Computed values

tetragonal HgZnTe2 (I-42d)
functional: r2SCAN
net moment: 0.00 μB per atom

LuMg2Rh5Bi2 (R-3m)
functional: r2SCAN
theoretical band gap: 0.00 eV

trigonal NaAgTiF6 (P-31c), compare: mixture
functional: LDA against the same mixture
energy in LDA above the mixture of its competing phases: 36 meV per atom

tetragonal Ca2Rh3ZnP4 (P-4m2)
functional: r2SCAN
net moment: 0.00 μB per atom

orthorhombic CaRuAl2 (Cmcm)
functional: r2SCAN
theoretical band gap: 0.00 eV

ZrBrCl (Pnma)
functional: r2SCAN+rVV10
energy of formation: -1.77 eV per atom

tetragonal KBaTa2O6 (P4/mmm)
functional: r2SCAN
energy of formation: -3.07 eV per atom

cubic LaDyRh2 (Fm-3m)
functional: PBE
volume: 21.7 Å³ per atom

tetragonal SmBi2O4Cl (P4/mmm)
functional: PBE
remark: 4f moments left out
net moment: 0.00 μB per atom

kotoite-type Mn3(BO3)2
functional: HSE06
energy of formation: -2.25 eV per atom

orthorhombic YbLu2O4 (Cmcm)
functional: r2SCAN
volume: 13.2 Å³ per atom

rhombohedral Cd3Ni2F12 (R3)
functional: r2SCAN+U
volume: 13.3 Å³ per atom

monoclinic EuIn4 (C2/m)
functional: r2SCAN
volume: 27.7 Å³ per atom
experiment: volume = 27.29 Å³/atom (diffraction)

Ca2CrSbO6 (R3), double counting: following, kelvin: 600
functional: PBEsol+DMFT at 600 K
magnetic ions' share of the states at the poorer edge of the gap by DMFT, taken as 0 if there is no gap or a wide band sets it: 76 %
mean lasting moment of the Cr atoms by DMFT: 2.9 μB

K2Y2ZnO5 (P3m1)
functional: HSE06
energy of formation: -2.56 eV per atom

triclinic Sr2Lu6O11 (P1)
functional: an estimate of Eu²⁺'s light (r2SCAN+U ΔSCF and a learned potential's force constants)
estimated Stokes shift of Eu²⁺: 0.35 eV
estimated width of Eu²⁺'s emission band at 300 K: 239 meV

orthorhombic MgPdBr6 (Fdd2)
functional: r2SCAN+rVV10
volume: 27.6 Å³ per atom

LuIrTe (F-43m)
functional: PBE
volume: 22.8 Å³ per atom

La2Ni2O5 (C2/c)
functional: r2SCAN
energy of formation: -2.55 eV per atom

PaAsTe (I4/mmm)
functional: r2SCAN+rVV10
shear modulus: 50 GPa
Young's modulus: 125 GPa

monoclinic LuAlCl6 (C2/c)
functional: r2SCAN+rVV10
net moment: 0.00 μB per atom

orthorhombic CsLiZrSe3 (Cmcm), no spin
functional: r2SCAN
energy of formation: -1.59 eV per atom

triclinic LiNiF4 (P1)
functional: r2SCAN+U
largest atomic moment: 1.71 μB
magnetisation: 0.00 T
lead of parallel spins over the best other order: -1 meV per magnetic atom

YB2C2 (I4/mcm)
functional: r2SCAN
energy of formation: -0.52 eV per atom